Simulation summary

Q: What does PBE+D3 give for SnZnO2 [P4mm]?
A: The volume is 15 Å³ per atom.

Q: What does PET-OMat-S (machine-learned potential) give for NbWSi [P-62m]?
A: The elastic constant C44 is 129.6 GPa, the Poisson's ratio (Hill average) is 0.287, the longitudinal speed of sound in a polycrystal is 5.852 km/s, the transverse speed of sound in a polycrystal is 3.199 km/s and the elastic Debye temperature is 424.4 K.

Task: estimate the r2SCAN+D3(BJ) result for FeO4 [C2/c] (cell parameters taken from RuO4) (remark: doubtful).
Answer: hole mass (harmonic mean over directions) 3.328 m_e

Q: What does PBE0@PBE give for a two-dimensional structure of ZrSn3S8 (uniaxially strained in-plane by +0.75%, normal to a shortest lattice vector)?
A: The electron affinity is 5.3 eV.

As measured, SiC (3C, F-43m) has a smallest direct gap of 6.0 eV (298 K).
Task: estimate the PBE0@PBE result for 4H-SiC.
Answer: theoretical smallest direct gap 5.046 eV

Measurements on unstrained RbCl (Fm-3m) find a band gap of 8.29 eV.
Task: estimate the DFT (PBEsol) result for RbCl [Pm-3m] (+1% biaxial strain in the (110) plane).
Answer: theoretical smallest direct gap 4.955 eV

Q: What does DFT (PBE) give for In3AlP2As2 [R3m] (+0.75% uniaxial strain along [1-100]) (remark: doubtful: the gap is so narrow that the bands may be inverted)?
A: The hole mass (harmonic mean over directions) is 0.077 m_e.

Q: What does DFT (PBE) give for K2NiF4-type Ca2SiO4 [I4/mmm] (remark: without LO-TO splitting)?
A: The highest zone-center phonon frequency is 694 cm⁻¹.

Task: estimate the PET-MAD-S 1.6+D3(BJ) (machine-learned potential) result for ordered Sc0.4Ga0.2Al0.4N [R-3m] (remark: without LO-TO splitting).
Answer: highest zone-center phonon frequency 758 cm⁻¹

Q: What does DFT (PBE) give for NbSiC2 [P3m1] (+1.5% uniaxial deformation along [1-100], cell otherwise fixed)?
A: The theoretical band gap is 0.0 eV.

Task: estimate the PBE0 result for Mg4GeBr4 [P-43m].
Answer: theoretical smallest direct gap 2.067 eV

Task: estimate the r2SCAN meta-GGA result for Hf2Cd [I4/mmm].
Answer: lowest optical phonon at the zone centre (negative if imaginary) 88.01 cm⁻¹

Task: estimate the DFT-LDA result for PbHgZn6S8 [P3m1] (cell parameters taken from CdHgZn6S8).
Answer: mean electron effective mass 0.94 electron masses

Q: What does PBE+D3(BJ) give for TiSSe [P-3m1]?
A: The density of states within about 0.2 eV of the Fermi level is 0.274 states/eV per atom, the shear modulus (Hill average) is 33.48 GPa, the Young's modulus (Hill average) is 80.39 GPa, the elastic constant C11 is 131.3 GPa, the elastic constant C12 is 26.48 GPa and the elastic constant C13 is 14.50 GPa.

Q: What does r2SCAN meta-GGA give for ordered Ga0.5AlIn0.5O3 [R3] (+0.75% [1-100]/[0001] shear strain)?
A: The mean distance to the nearest neighbour is 1.919 Å, the shortest distance from Al to its first shell of neighbours is 1.882 Å and the longest distance from Al to its first shell of neighbours is 2.012 Å.

Q: What does GFN1-xTB (tight binding) give for GaAl2PAs2 [P3m1] (+1% uniaxial deformation along [0001], cell otherwise fixed)?
A: The energy relative to the unstrained cell is 0.841 meV/atom and the uniaxial stress, positive in tension is 1.138 GPa.

Task: estimate the DFT (PBEsol) result for Cu2MnGaTe4 [I-4] (under biaxial strain of -0.8% in the (001) plane).
Answer: density of states within about 0.2 eV of the Fermi level 0.293 states/eV per atom, spin polarisation near the Fermi level 98.92 %, largest spin moment on one atom 3.763 μB, energy relative to the unstrained cell 0.429 meV/atom and mean in-plane stress, positive in tension -0.372 GPa

Task: estimate the PBE+D3(BJ) result for AlBP2 [P-6m2].
Answer: volume 20 Å³ per atom

Q: What does SevenNet-l3i5 (machine-learned potential) give for AuReO4 [I41/a] (remark: without LO-TO splitting)?
A: The highest zone-center phonon frequency is 898 cm⁻¹.

Task: estimate the rSCAN result for ordered Ba0.5Sr0.5RuO3 [Fm-3m].
Answer: density of states within about 0.2 eV of the Fermi level 0.276 states/eV per atom, spin polarisation near the Fermi level -54.68 % and largest spin moment on one atom 1.419 μB

Q: What does DFT-LDA give for YPtSb [F-43m]?
A: The lowest optical phonon at the zone centre (negative if imaginary) is 141.9 cm⁻¹.

Task: estimate the Stillinger-Weber (force field) result for Hg5Zn3SSe7 [R3m] (remark: without LO-TO splitting).
Answer: highest zone-center phonon frequency 342 cm⁻¹

Experimentally, InP (F-43m) has a shear modulus of 34 GPa, a Young's modulus of 92 GPa (zincblende, single crystal, 300 K, any direction within (111) plane, derived from measured elastic constants, ultrasound velocity), a C11 of 102.2 GPa (zinc-blende, single crystal, 298 K, average of three measurements, ultrasound velocity), a C12 of 57.6 GPa (cubic ZnS structure), a C44 of 46 GPa and a Poisson's ratio of 0.36.
Q: What does PET-OMat-S (machine-learned potential) give for InP?
A: The shear modulus (Hill average) is 30.76 GPa, the Young's modulus (Hill average) is 78.45 GPa, the elastic constant C11 is 84.81 GPa, the elastic constant C12 is 44.83 GPa, the elastic constant C44 is 41.07 GPa and the Poisson's ratio (Hill average) is 0.275.

Q: What does HSE06@PBE give for MgS [F-43m] (+1.5% uniaxial deformation along [111], cell otherwise fixed)?
A: The theoretical smallest direct gap is 4.348 eV.

Q: What does GLLB-SC give for YAgSTe [Pmm2] (under biaxial strain of -1% in the (001) plane)?
A: The theoretical smallest direct gap is 1.355 eV.

Task: estimate the DFT (PBE) result for Y3Sc2InN6 [P3m1] (under biaxial strain of +1% in the (0001) plane).
Answer: theoretical smallest direct gap 1.112 eV

Task: estimate the PET-OMAD-S (machine-learned potential) result for Cd3BeS3Se [R3m].
Answer: shear modulus (Hill average) 22.62 GPa, Young's modulus (Hill average) 60.70 GPa, elastic constant C11 98.05 GPa, elastic constant C12 46.45 GPa, elastic constant C13 44.84 GPa and elastic constant C33 107.2 GPa

When Fe3Se4 (C2/m) is measured, the saturation moment per atom is 0.1286 μB (powder, experimental value quoted from Lambert-Andron 1969).
Task: estimate the WC result for Fe3Se4 [C2/m] (in the ferromagnetic phase).
Answer: net magnetic moment 0.4 μB per atom

Task: estimate the DFT (PBE) result for Ba4GaTaO8 [C2/m].
Answer: formation energy -2.7 eV per atom

Q: What does revTPSS give for ZrCoP [P-62m]?
A: The density of states within about 0.2 eV of the Fermi level is 0.633 states/eV per atom.

Q: What does DFT-LDA give for MnFe2Pt4Ni5 [Pmmm]?
A: The net magnetic moment is 1.1 μB per atom.

Q: What does DFT (PBEsol) give for ordered Ba0.5Sr0.5TiO3 [Fm-3m] (-3% [111] uniaxial strain)?
A: The mean electron effective mass is 0.53 electron masses.